Computed values

- KOH·2H2O in Pmm2: HSE06 theoretical bandgap energy 6.2 eV
- NaSr2NI2 in P-3m1, start: r²SCAN: GW (G₀W₀@r²SCAN) theoretical bandgap energy 3.0 eV
- SrBiO<sub>2</sub>Br in I4mm, no. 107: HSE06 theoretical bandgap energy 3.0 eV
- orthorhombic Bi2Se3 in Pnma: r²SCAN+D3 theoretical bandgap energy 1.3 eV; vs experiment: Bi2Se3 (trigonal layered, R-3m): band gap 0.2 eV (optical measurement)
- Cs5SeI3 in P4/mmm: HSE06 theoretical bandgap energy 1.4 eV
- MnFeGe<sub>4</sub> in P4/nbm, no. 125: r²SCAN theoretical bandgap energy 0.0 eV
- Yb<sub>2</sub>CdPb in Fm-3m, no. 225: r²SCAN theoretical bandgap energy 0.0 eV
- K<sub>2</sub>PbO<sub>2</sub> in Cm, no. 8: HSE06+D3 theoretical bandgap energy 2.8 eV
- Na<sub>2</sub>ZrS<sub>3</sub> in C2/m, no. 12: HSE06 theoretical bandgap energy 2.7 eV
- Zn3As2 in P42/nmc: DD-r²SCANH with spin-orbit coupling theoretical bandgap energy 0.6 eV; vs experiment: Zn3As2 (α): band gap 0.93 eV (298 K)
- NaOH in R3m, no. 160: HSE06 theoretical bandgap energy 5.5 eV
- Zn2SiO4 in R-3: r²SCAN theoretical bandgap energy 3.5 eV; vs experiment: band gap 5.4 eV (willemite)
- BaAg<sub>2</sub>SnTe<sub>4</sub> in I222, no. 23: HSE06 theoretical bandgap energy 0.0 eV
- Ba<sub>5</sub>O<sub>2</sub>(O<sub>2</sub>)<sub>3</sub> in I4/mmm, no. 139: r²SCAN theoretical bandgap energy 1.4 eV
- Y<sub>2</sub>ICl<sub>2</sub> in C2/m, no. 12: HSE06 theoretical bandgap energy 1.1 eV
- CsIO<sub>3</sub> in R3m, no. 160: evGW0 theoretical bandgap energy 5.3 eV; vs experiment: band gap 4.2 eV (powder)
- Sc<sub>2</sub>PtBe in Fm-3m, no. 225: r²SCAN theoretical bandgap energy 0.0 eV
- Hg3Se2Br2 in I213: HSE06 theoretical bandgap energy 2.6 eV; vs experiment: Hg3Se2Br2 (phase not stated): band gap 2.22 eV
- GdYI6 in R3: r²SCAN+rVV10 theoretical bandgap energy 2.5 eV
- CaVSiO<sub>5</sub> in Cc, no. 9: HSE06 theoretical bandgap energy 2.7 eV
- BaCdOS in Pnma: HSE06 theoretical bandgap energy 3.1 eV
- CsTl4BrF4 in R-3m: HSE06 theoretical bandgap energy 2.9 eV
- Zn<sub>2</sub>P<sub>2</sub>Se<sub>6</sub> in R-3, no. 148: DD-RSH-CAM with spin-orbit coupling theoretical bandgap energy 2.6 eV
- LuPaIr<sub>2</sub> in P2<sub>1</sub>/c, no. 14: r²SCAN theoretical bandgap energy 0.0 eV
- rutile MnF2 in P42/mnm: r²SCAN theoretical bandgap energy 3.0 eV; vs experiment: band gap 9.0 eV (rutile)
- NaFeRhO<sub>4</sub> in Pc, no. 7: r²SCAN+U theoretical bandgap energy 0.5 eV
- CsBiKrF6 in F-43m: HSE06 theoretical bandgap energy 4.9 eV
- Cs<sub>2</sub>AgPdBr<sub>5</sub> in P4/mmm, no. 123: HSE06 theoretical bandgap energy 1.0 eV
- Ca2TiTcO6 in P21/c: HSE06 theoretical bandgap energy 2.0 eV
- Cs<sub>2</sub>HgSnPo<sub>4</sub> in P4/nbm, no. 125: HSE06 theoretical bandgap energy 0.8 eV
- NiGeTe in Pca2<sub>1</sub>, no. 29: r²SCAN+rVV10 theoretical bandgap energy 0.0 eV
- RbRh(SO<sub>4</sub>)<sub>2</sub> in C2/m, no. 12: HSE06 theoretical bandgap energy 3.5 eV